tetragonal CoMg$_2$Sc$_2$ [I4/mmm], at a pressure of 2 GPa | DFT-PBEsol | V/N 18.9 Å³ per atom
monoclinic CoPd$_2$Sn$_4$ [C2/m] | MACE-MPA-0 (machine-learned potential) | V/N 20.5 Å³ per atom
hexagonal MoS$_2$ [P$\bar{6}$m2], -1.5% (0001) biaxial strain | PET-OMat-S+D3(BJ) (machine-learned potential) | V/N 17.5 Å³ per atom [experiment: unstrained MoS2 (R3m): volume 17.61 Å³/atom (diffraction)]
orthorhombic CuMg$_3$O$_4$ [Cmmm] | DFT-PBEsol | V/N 9.4 Å³ per atom
cubic CoCsO$_2$ [Fd$\bar{3}$m] | DFT-PBEsol (remark: doubtful) | V/N 17.4 Å³ per atom
hexagonal graphite (C) | r²SCAN+rVV10 | V/N 8.7 Å³ per atom [experiment: volume 8.82 Å³/atom (diffraction)]
tetragonal PbTe$_4$Zn$_3$ [I$\bar{4}$2m] | PET-OMAD-S+D3(BJ) (machine-learned potential) | V/N 30.9 Å³ per atom
tetragonal ordered Pt$_3$Al$_{0.5}$In$_{0.5}$ [P4/mmm], P4/mmm ordering, 33% unlike pairs | DFT-PBEsol | V/N 15.2 Å³ per atom
monoclinic CuGa$_2$LiS$_2$Se$_2$ [C2] | DFT-PBEsol (remark: doubtful: two programs disagree under PBEsol) | V/N 20.7 Å³ per atom
tetragonal AlCuPd$_2$ [P4/mmm] | rMS-RPBEl | V/N 13.6 Å³ per atom
tetragonal NbRh$_2$ [I4/mmm] | DFT-PBEsol | V/N 14.8 Å³ per atom
AgRu [P4/mmm] | DFT-PBEsol | V/N 14.9 Å³ per atom